Rb4OsO4 [C2/m] was studied in vdW-DF-cx (remark: doubtful: it includes the strain energy of another functional's geometry), where its energy of formation equals -1.47 eV per atom. Within HSE06, orthorhombic Cs3 F1 H2 [Cmcm, orthorhombic] is found to have an energy of formation of -1.02 eV per atom. rhombohedral Pb5 Sn1 Te7 Zn1 [R3m, rhombohedral] was studied in OFR2 (remark: doubtful: it includes the strain energy of another functional's geometry), where its energy of formation equals -0.37 eV per atom. beta-Mg2Si was studied in TM, where its energy of formation equals -0.15 eV per atom. In experiments on it, the formation enthalpy is -67 kJ/mol.